Calculated properties

At the HSE06 hybrid DFT level, InSbO4 in I41/amd (on the lattice of InPO4) shows a calculated minimum direct energy gap of 3.759 eV.
Experiment gives TaNO (C2/m) a smallest direct gap of 2.59 eV (powder, optical). At the B3LYP level, delta-TaNO shows a calculated minimum direct energy gap of 2.979 eV.
At the HSE06 hybrid DFT level, BaSeI in Immm, #71 shows a calculated minimum direct energy gap of 3.159 eV.
Experiment gives unstrained AgAlS2 (chalcopyrite, I-42d) a band gap of 3.13 eV. According to r2SCAN meta-GGA, chalcopyrite AgAlS2 (under uniaxial strain of +2% in the [001] direction) has a calculated minimum direct energy gap of 2.495 eV.
According to GW (G₀W₀@HSE06), TaO2H in R3m has a calculated minimum direct energy gap of 5.219 eV.
According to GW (G₀W₀@r2SCAN), WMo3SSe7 in P3m1 (at 6 GPa) has a calculated minimum direct energy gap of 1.495 eV.
At the HSE06+D3(BJ) level, InGaSSe in Cm (-2.25% biaxial strain in the (001) plane) shows a calculated minimum direct energy gap of 2.555 eV.
At the GW (G₀W₀@HSE06) level, NaHgSbTe4 in I-4, #82 shows a calculated minimum direct energy gap of 1.939 eV.